DFT results

trigonal Nb3CS2 (P-3m1, #164) / MACE-MPA-0 (machine-learned potential) / E_f: -0.67 eV/atom
anatase TiO2 / GFN1-xTB (tight binding) / V/N: 10.2 A^3/atom; vs experiment: volume = 11.37 Å³/atom (298 K, diffraction)
WC-type NbN (P-6m2), -0.5% biaxial strain in the (0001) plane / PET-MAD-S 1.6 (machine-learned potential) (remark: without LO-TO splitting) / highest phonon wavenumber at q = 0 (without LO–TO splitting): 519 cm^-1
cubic In2AgZn (Fm-3m, #225) / RPBE / density of states within about 0.2 eV of the Fermi energy: 0.405 states/eV per atom / average band velocity magnitude at E_F: 13.85 10⁵ m/s
VReS4, sheet / rSCAN / conduction band minimum below the vacuum level: 4.71 eV
Be2TaVP2 (P-6m2) / PBE / magnetic moment per atom: 0.20 μ_B/atom
PbF2 (Fm-3m) / PBEsol (remark: without LO-TO splitting) / highest phonon wavenumber at q = 0 (without LO–TO splitting): 261 cm^-1; vs experiment: highest zone-centre phonon = 257 cm⁻¹ (300 K, Raman scattering)
Ge2Mn2O5 (P-3m1) / PBE+U / calculated band gap: 0.00 eV
trigonal Mg4GeSiO8 (P3m1, #156), +3% biaxial strain in the (0001) plane / PBE / V/N: 11.6 A^3/atom
orthorhombic TiSi2O6 (C222, #21) / optB88-vdW (remark: doubtful) / average electron effective mass: 3.65 m0
ilmenite-type ZnGeO3 (R-3, #148), at 4.5 GPa / PBE / calculated minimum direct energy gap: 2.773 eV
zinc-blende CuCl (F-43m) / PET-OMat-S (machine-learned potential) / V/N: 19.7 A^3/atom; vs experiment: volume = 19.90 Å³/atom (diffraction)